| crystal | symmetry | method | remark | result | experiment |
|---|---|---|---|---|---|
| 3R-AgScO₂ | - | GW (G0W0 from r²SCAN) | - | calculated VBM–CBM gap 3.7 eV | optical gap = 3.8 eV (powder, diffuse reflectance) |
| orthorhombic BaGe₅ | Imma | r²SCAN+rVV10 | - | maximum plasma energy ħω_p 7.79 eV; plasma frequency anisotropy ωp,max/ωp,mid 2.8 | - |
| orthorhombic Cs₂AgClF₈ | Immm | r²SCAN | - | static εr 8 | - |
| monoclinic RbVB₂O₆ | P2₁/c | r²SCAN | without LO-TO splitting | ω_max(Γ) 1446 cm⁻¹ | - |